Simulation summary

With rev-vdW-DF2, we obtain for germanium monohydride (GeH) [No. 164] (at the lattice parameters of SiH) (remark: doubtful: two programs disagree under rev-vdW-DF2) a ν (Hill average) of 0.231.
With PBE+D3, we obtain for GaIn3N2As2 [No. 115] (under biaxial strain of -1% in the (100) plane) a DOS near E_F (about ±0.4 eV) of 0.162 states/eV per atom.
Calculations on GaNbO4 [Cmmm] (+1.5% biaxial strain in the (001) plane) with PBE (remark: without LO-TO splitting) yield a maximum zone-center phonon frequency (no LO-TO splitting) of 742 cm-1.
With PBEsol, we obtain for zinc-blende cadmium(II) selenide a bulk modulus B of 52 GPa. As measured, CdSe (P63mc) has a bulk modulus of 55 GPa.
Calculations on C15 Pd2Ca [No. 227] with PBE yield a DOS near E_F (about ±0.2 eV) of 0.561 states/eV per atom.
With TASK, we obtain for Na3OCl [Pm-3m] (+2% biaxial strain in the (111) plane) an average electron effective mass of 0.47 m_e.
With PBE, we obtain for NaCl-type barium monosulfide (remark: without LO-TO splitting) a maximum zone-center phonon frequency (no LO-TO splitting) of 137 cm-1. In the lab, BaS (Fm-3m) shows a highest zone-centre phonon of 150 cm⁻¹ (infrared reflection TO mode).
Calculations on SnSi2O6 [No. 5] with SevenNet-0 (machine-learned potential) yield an atomic volume of 15.0 Å3/atom.
Calculations on MnLaF6 [No. 132] with r2SCAN yield a magnetization M of 0.50 μ_B/atom.
With PBEsol, we obtain for a 2D form of GeBrI a calculated E_g (direct) of 2.694 eV.
With r2SCAN, we obtain for Al6MoO12 [R-3] (remark: doubtful) an average electron effective mass of 6.66 m_e.
Calculations on Pb2SrZr3O9 [P4/mmm] with HSE06 yield a calculated band gap of 3.94 eV.
With rev-vdW-DF2, we obtain for CdCl2-type nickelous chloride (+2% biaxial strain parallel to (0001), zero out-of-plane strain) a magnetization M of 0.67 μ_B/atom.
Calculations on Ag3Cd2Eu [No. 65] with SevenNet-0 (machine-learned potential) yield a minimum optical phonon frequency ω_min at the Γ point (imaginary modes negative) of 39.86 cm-1.
With HSE03, we obtain for Ti2SnPb3O9 [No. 99] (under biaxial strain of -0.5% in the (001) plane) a calculated band gap of 2.65 eV.
With PBEsol, we obtain for GaAl3P3As [Cm] (+2% biaxial strain in the (001) plane, other dimensions held) a directional harmonic mean hole mass ⟨1/m_h*⟩⁻¹ of 0.255 m_e, a strain energy of 9.559 meV per atom and an average in-plane stress (tensile positive) of 3.573 GPa.
With PBEsol, we obtain for K5Cl3Br2 [No. 71] an atomic volume of 32.4 Å3/atom.
With MACE-MPA-0 (machine-learned potential), we obtain for Co4HfZrSi4 [C2/m] (+3% uniaxial strain along [100], other dimensions held) a strain energy of 10.80 meV per atom and a uniaxial stress (+ tensile, − compressive) of 8.211 GPa.
With PBE+U, we obtain for AgCoAlF6 [P321] an a-axis length of 9.049 Å and a lattice constant c of 4.868 Å.
Calculations on Hf5PbBa4O15 [No. 123] with PBE yield an average electron effective mass of 1.05 m_e.
With PET-OMat-S (machine-learned potential), we obtain for NbTaN2 [No. 44] (remark: without LO-TO splitting) a maximum zone-center phonon frequency (no LO-TO splitting) of 573 cm-1.
With PBEsol, we obtain for Co2Cu3 [R-3m] (+3% biaxial strain in the (0001) plane, other dimensions held) an average nearest-neighbor distance ⟨d_NN⟩ of 2.532 Å, a distance from copper to the closest atom in its first coordination shell of 2.530 Å and a first-shell Cu bond distance (max.) of 2.561 Å.
With Stillinger-Weber (force field), we obtain for Zn3Cd4SeTe6 [No. 160] an atomic volume of 30.6 Å3/atom.
Calculations on copper iron diselenide (CuFeSe2) [No. 166] (C2/m before relaxation) with PBEsol yield a DOS near E_F (about ±0.2 eV) of 0.701 states/eV per atom, a mean Fermi velocity ⟨v_F⟩ of 3.768 10⁵ m/s, a spin polarization P close to the Fermi level of -23.22 %, a largest atomic spin magnetic moment of 2.559 Bohr magnetons and a ΔE relative to R-3m of 0.00 meV per atom.